Simulation summary

When Rh8V (I4/mmm, tetragonal) is calculated with r2SCAN-L, the calculated band gap is 0.00 eV.
We ran HISS on Pb4Po3Te (Pm-3m, cubic) and found that its calculated band gap is 0.73 eV.
We ran r2SCAN+D3(BJ) on C18H10Te4 (P-1) (at 3 GPa) and found that its V/N is 11.1 A^3/atom.
When CsO4Rb2Rh (I-4m2, tetragonal) is calculated with hybrid DFT (HSE06), the formation enthalpy is -1.02 eV per atom.
We ran DFT (r2SCAN) on AgAu3Pd4V4 (C2, monoclinic) (-1% biaxial strain in the (001) plane) (remark: doubtful) and found that its strain energy is 1.285 meV/atom and its average in-plane stress (tensile positive) is -1.362 GPa.
When CoIrNbRu (F-43m, cubic) is calculated with GW (G0W0 from PBE), the calculated band gap is 0.00 eV.
We ran r2SCAN-L on GeMgO6Te (P312, trigonal) and found that its electron effective mass m* is 0.38 m_e.
When Ca3Ga2O6 (I4/mmm) (+2% uniaxial strain along [100]) is calculated with DD-RSH-CAM, the calculated minimum vertical band gap is 5.468 eV and the median photon energy hν for optical transitions is 11.99 eV.
When S6SnZr2 (P-3m1, trigonal) (-3.6% biaxial strain in the (0001) plane) is calculated with rev-vdW-DF2, the electron effective mass m* is 0.43 m_e.
We ran DFT (r2SCAN) on Cd7MgS7Se (R3m, rhombohedral) and found that its calculated minimum vertical band gap is 1.648 eV.
We ran DFT (PBEsol) on FeIr9V2 (P4/mmm, tetragonal) (remark: not the ground state) and found that its DOS near E_F (about ±0.4 eV) is 0.770 states/eV per atom, its spin polarisation in the vicinity of the Fermi level is 3.72 %, its arithmetic mean of the Voigt and Reuss shear moduli is 219.4 GPa, its modulus of elasticity (Hill average) is 541.9 GPa, its second-order elastic constant C11 is 555.2 GPa and its second-order elastic constant C12 is 234.1 GPa.
When IrPt2Ru3Sn3Ti3 (Imm2, orthorhombic) (+0.75% uniaxial strain along [100]) is calculated with DFT (PBEsol) (remark: doubtful: the average over energy may be far from the value at the Fermi level itself, and can even change the other way), the DOS near E_F (about ±0.4 eV) is 0.395 states/eV per atom.
When Al3Co2Cu2 (I4/mmm) (at 3 GPa) is calculated with DFT (r2SCAN) (remark: doubtful: two programs disagree under PBEsol), the DOS near E_F (about ±0.2 eV) is 0.444 states/eV per atom.
We ran PBEsol+DMFT on TiMoP2 (P63/mmc) and found that its maximum dynamically screened moment of a d shell in the paramagnetic state is 0.160 μ_B, its maximum equal-time d-shell moment is 1.732 μ_B and its quasiparticle mass renormalization is 1.153.
When NTi (P63/mmc, hexagonal) is calculated with hybrid DFT (HSE06), the DOS near E_F (about ±0.4 eV) is 0.219 states/eV per atom.
When Co3Mo2NiPt2 (I-4m2, tetragonal) is calculated with HSE12, the DOS near E_F (about ±0.2 eV) is 0.399 states/eV per atom, the spin polarisation in the vicinity of the Fermi level is 29.31 % and the highest spin moment of any atom is 2.083 μ_B.
We ran DFT (PBEsol) on CoCuRuTa (Pmmm, orthorhombic) and found that its V/N is 12.9 A^3/atom.
We ran hybrid DFT (HSE06) on As2RbTlZn2 (P-3m1, trigonal) and found that its calculated minimum vertical band gap is 1.152 eV.
We ran LDA+SOC on MgTiCdGa (Pmmm) and found that its DOS near E_F (about ±0.2 eV) is 0.487 states/eV per atom and its average v_F is 4.151 10⁵ m/s.
When CoIr2Zr4 (R-3m, rhombohedral) (at 8 GPa) is calculated with DFT (r2SCAN), the DOS near E_F (about ±0.2 eV) is 0.518 states/eV per atom, the spin polarisation in the vicinity of the Fermi level is 29.10 % and the highest spin moment of any atom is 1.490 μ_B.
We ran hybrid DFT (HSE06) on LiNaS2Zn (P3m1, trigonal) (+1.5% biaxial strain in the (0001) plane) and found that its calculated band gap is 2.91 eV. In experiments on unstrained LiNaS2Zn (alloy, P-3m1), the band gap is 3.41 eV (UV-Vis transmission).
When Al6CuPt3Ti2 (Cmmm, orthorhombic) is calculated with EAM (force field) (remark: doubtful: it relaxed to a cell whose proportions differ from the given one's by over 8%; without LO-TO splitting), the highest-frequency Γ mode without LO–TO splitting is 314 1/cm.
We ran HSE06+D3(BJ) on PS4Sc (P-1, triclinic) (-2.25% biaxial strain in the (001) plane) and found that its calculated band gap is 2.79 eV.
When fcc Ru is calculated with hybrid DFT (HSE06), the calculated band gap is 0.00 eV. When Ru (P63/mmc) is measured, the band gap is 0 eV (a metal, no gap).
We ran rev-vdW-DF2 on H8Si (I-4m2, tetragonal) (at 1 GPa) (remark: doubtful: two programs disagree under rev-vdW-DF2) and found that its V/N is 10.1 A^3/atom.
We ran HSE06+BSE on beta-GeO8P2Sr (+2.4% biaxial strain in the (001) plane) and found that its binding energy of the lowest zero-momentum exciton is 1.265 eV, its power reflection coefficient at 589 nm is 7.496 % and its real refractive index (589 nm) is 1.754.
We ran rVV10 on PdV2S2Se4 (C2/m) and found that its DOS near E_F (about ±0.2 eV) is 0.294 states/eV per atom.
When W2CoAl3 (R-3m) (-1.5% biaxial strain in the (0001) plane) is calculated with BLYP, the DOS near E_F (about ±0.2 eV) is 0.302 states/eV per atom.
When AgNi4Se8 (F-43m, cubic) is calculated with HISS, the DOS near E_F (about ±0.4 eV) is 0.381 states/eV per atom.
When MgInGaSiO6 (R3) is calculated with MACE-MPA-0 (machine-learned potential), the V/N is 10.2 A^3/atom.
When C5H8NO3PS (P21/c) (at 1.5 GPa) is calculated with r2SCAN+D3(BJ), the lattice parameter a is 7.530 angstrom, the ρ is 1.811 g/cm³, the average nearest-neighbor distance ⟨d_NN⟩ is 1.157 angstrom, the shortest O nearest-neighbour distance is 1.007 angstrom, the longest center-to-vertex distance in the O coordination polyhedron is 1.609 angstrom and the ΔV/V_0 is -6.691 %.
When HfMoS8Sn2 (C2/m, monoclinic) (+1.6% biaxial strain in the (001) plane) is calculated with DFT (r2SCAN), the V/N is 23.6 A^3/atom.